Formula & Space group & Case & Theory & Remark & Result & observed \\
\hline
orthorhombic Ca4SiGeO8 & Cmmm, No. 65 & - & r2SCAN meta-GGA & - & formation energy from the elements -2.97 eV/atom & - \\
Li2HgGeS2Se2 & Fmm2 & -2% biaxial strain in the (001) plane & WC & - & conduction-band effective mass 0.17 m_0 & - \\
orthorhombic BaP2O4H4 & Ccce, No. 68 & uniaxial strain ε = -1% along [001] & r2SCAN+D3(BJ) & - & volume 12.9 Å³ per atom & unstrained BaP2O4H4 (Ccce): volume 13.64 Å³/atom (296 K, diffraction) \\
monoclinic PbBr4 & C2/c, No. 15 & at 8 GPa & r2SCAN meta-GGA & - & orientationally averaged effective hole mass (harmonic average) 0.453 m_0 & - \\
cubic Ba2HfFeO6 & Fm-3m, No. 225 & - & r2SCAN meta-GGA & doubtful; without LO-TO splitting & highest phonon wavenumber at q = 0 (without LO–TO splitting) 730 cm⁻¹ & - \\
tetragonal Mo2CrPdN & P4/mmm, No. 123 & - & DFT (PBEsol) & - & magnetization M 0.10 μB per atom & - \\
LaFeNb2O7Cl & P4/mmm & - & r2SCAN meta-GGA & - & density ρ 4.923 g cm⁻³; ⟨dNN⟩ 2.054 angstrom; a-axis length 3.865 angstrom; unit-cell parameter c 11.92 angstrom; average Fe-site bond length (2 nearest neighbors) 1.899 angstrom & a = 3.879, c = 11.861 Å (powder X-ray diffraction) \\
trigonal MgHg4S5 & P3m1, No. 156 & ordered P3m1 structure with 20% unlike-atom pairs & DFT (PBEsol) & doubtful: two programs disagree under PBEsol & formation energy from the elements -0.42 eV/atom & - \\
trigonal Ag7Sn2 & P-3m1, No. 164 & fixed Ag7Al2 cell & r2SCAN meta-GGA & - & density of electronic states g(E) within roughly 0.2 eV on either side of the Fermi level 0.212 states/eV per atom & - \\
orthorhombic PtCo3Pd & Imm2, No. 44 & - & EAM (force field) & - & lowest zone-center optical phonon frequency (negative if imaginary) 72.00 cm⁻¹ & - \\
orthorhombic SrMnSn2O7 & Ama2, No. 40 & - & PBE+U & - & formation energy from the elements -2.10 eV/atom & - \\
cubic HfPd7 & Fm-3m, No. 225 & at 3 GPa & optPBE-vdW & - & density of electronic states g(E) within roughly 0.2 eV on either side of the Fermi level 0.893 states/eV per atom; shear modulus (VRH average) 62.31 GPa; VRH Young's modulus 167.9 GPa; C11 228.0 GPa; C12 160.7 GPa; C44 93.99 GPa & - \\